First-principles data

## ZrTiO4 (P-421m), (100) surface, 9.4 Å film
HSE12 results
computed band gap: 5.12 eV
observed: bulk ZrTiO4 (alloy, Pbcn): band gap = 3.65 eV (diffuse reflectance at room temperature)

## NbSe8Zr3 (R-3m, #166), atomically thin sheet, 1L
rev-vdW-DF2 results
computed band gap: 0.00 eV

## Mg3La3Au2In (P-62m)
HSE06 hybrid DFT results
computed band gap: 0.00 eV

## BiBr6CsGe (P312, #149), (11-20) surface plane, thickness t = 7.3 Å
HSE12s results
computed band gap: 3.52 eV

## In2NAs (Pmc21)
BEEF-vdW results
computed band gap: 0.00 eV

## GeO4Rb4 (P-1, #2)
HSE06@PBE results
computed band gap: 4.23 eV

## Bi2CdMgNaRb (Pmm2, #25)
HSE06 hybrid DFT results
computed band gap: 0.20 eV

## Ti3TaRu4 (P4/mmm), (110) surface, 6.5 Å film
HSE06 hybrid DFT results
computed band gap: 0.00 eV

## Ir3Co4 (R-3m), (11-20) surface, 6.6 Å film
GGA-PBEsol results
computed band gap: 0.00 eV

## Ti2PdSiGe (Pmc21)
WC results
computed band gap: 0.00 eV

## Sb2SiZr6 (P-62m, #189), (10-10) surface plane, thickness t = 13.0 Å
HSE06 hybrid DFT results
computed band gap: 0.00 eV

## Al2GaSb3 (Cc, #9), (010) surface plane, thickness t = 19.5 Å
DFT-LDA results
computed band gap: 0.58 eV

## BaLaTe2 (R-3m, #166), (10-10) surface plane, thickness t = 4.0 Å
r2SCAN meta-GGA results
computed band gap: 0.00 eV

## BiIMgSr (R-3m, #166), atomically thin sheet, 1L
HISS results
computed band gap: 2.11 eV

## Sn2Ta (I4/mcm, #140), (101) surface plane, thickness t = 4.3 Å
HSE06 hybrid DFT results
computed band gap: 0.00 eV

## Ba2O6ReSr (C2/m, #12), (010) surface plane, thickness t = 11.9 Å
r²SCAN+D3(BJ) results
computed band gap: 0.00 eV

## Ni3Sb (Pm-3m)
r2SCAN meta-GGA results
computed band gap: 0.00 eV

## W3Au (Fm-3m)
r2SCAN meta-GGA results
computed band gap: 0.00 eV

## Ba2PtAuAl4, (010) film, about 8 Å thick (on the ordered crystal's own axes)
HISS+SOC results
computed band gap: 0.00 eV

## AgAl3Ni2 (P3m1, #156), (11-20) surface plane, thickness t = 4.2 Å
HSE06 hybrid DFT results
computed band gap: 0.00 eV

## Ag2Al6Ga (C2/m, #12)
r²SCAN-L results
computed band gap: 0.00 eV

## GeHgSr2 (Fm-3m, #225)
SOGGA results
computed band gap: 0.00 eV

## Ag5Al (P-62m)
HSEsol results
computed band gap: 0.00 eV

## La2Cu2Ga (P4/mbm), (101) surface, 3.5 Å film
r2SCAN meta-GGA results
computed band gap: 0.00 eV

## PbSr2 (Pnma, #62)
HSE06 hybrid DFT results
computed band gap: 0.28 eV

## YSi (Cmcm)
HSE06 hybrid DFT results
computed band gap: 0.00 eV

## AlNi2Pt6 (C2/m, #12), (001) surface plane, thickness t = 7.7 Å
GGA-PBEsol results
computed band gap: 0.00 eV

## AlGaRu (Fdd2, #43)
GGA-PBEsol results
remark: doubtful: the gap is so narrow that the bands may be crossed or inverted
computed band gap: 0.10 eV

## BaMgO5Y2 (Immm, #71)
DFT-LDA results
computed band gap: 2.90 eV

## CrGeZr (P-62m, #189), (10-10) surface plane, thickness t = 11.7 Å
r2SCAN meta-GGA results
computed band gap: 0.00 eV

## Sn3O4 (tritin tetroxide) (P21/c, #14), atomically thin sheet, thickness of 2 layers
HSE06+D3 results
computed band gap: 2.74 eV
observed: Sn3O4 (P21/c): band gap = 2.46 eV (powder, nanostructure, UV-vis diffuse reflectance)

## NbTa10, (001) surface slab, approx. thickness: 7 Å, orientation: {510} (parent cubic basis), substitution: W for outermost Ta
WC results
computed band gap: 0.00 eV